DFT results

formula & space group & case & experiment & method & theoretical E$_{gap}$ [eV] \\
\hline
MgCd$_4$O$_5$ & I4/m & (001) facet, 4.6 Å film & - & HSE12 & 2.10 \\
CaAlSi & I41md & (100) surface, 12.6 Å film & bulk CaAlSi (P-6m2): band gap = 0 eV (a metal, no gap) & HSE06 hybrid DFT & 0.00 \\